Computed values

Cd2In2AlGaO8 (R3m) / GGA-PBEsol / formation energy from the elements -1.74 eV per atom
Co (Fm-3m), (111) surface, 10.1 Å film / DFT-LDA / magnetic moment 1.64 μ_B/atom
(001)-oriented B1 ZrN surface, 13.7 Å thick film / GGA-PBE / electronic density of states near the Fermi level (within about 0.2 eV) 0.299 states/eV per atom
InAlO₃ (Cm) / GGA-PBEsol / CBM effective mass 0.26 m_0
(100)-oriented VNbO₄ surface (P4̄2₁m), 7.0 Å thick film / DFT-LDA / electronic density of states near the Fermi level (within about 0.2 eV) 0.526 states/eV per atom / spin polarization near the Fermi level 83.38 % / max. atomic spin moment m_s 1.217 μB
TaNbP₂ (Imm2), Va_Ta (q = 0), 36-atom cell, μ_i = μ_i(pure element) / PET-OMat-S+D3(BJ) (machine-learned potential) / formation enthalpy 4.20 eV
(112̄0)-oriented VMoN₂ surface (P6₃/mmc), 5.6 Å thick film / r2SCAN meta-GGA / electronic density of states near the Fermi level (within about 0.2 eV) 0.781 states/eV per atom
(110)-oriented rutile-type SiO₂ surface, 14.8 Å thick film / PBE+D3(BJ) / surface formation energy 1.67 J/m²; vs experimental value: SiO2 (amorphous): mean surface energy = 0.27 J/m² (surface enthalpy)
CaLiAs (P-62m), (10-10) surface, 6.2 Å film / HSE06@PBE / calculated VBM–CBM gap 1.06 eV
AgBr (F-43m) / DFT-LDA / calculated VBM–CBM gap 0.69 eV; vs experimental value: AgBr (Fm-3m): band gap = 2.5 eV (powder, UV-vis diffuse reflectance)
Zr (Fm-3m), (111) surface, 5.1 Å film / MEAM (force field) / surface formation energy 2.06 J/m²; vs experimental value: Zr (α (hcp), P63/mmc): mean surface energy = 1.9 J/m²
CaB6 (Pm-3m), neutral Ca vacancy, 56-atom cell, B-rich / r2SCAN meta-GGA / formation enthalpy 2.01 eV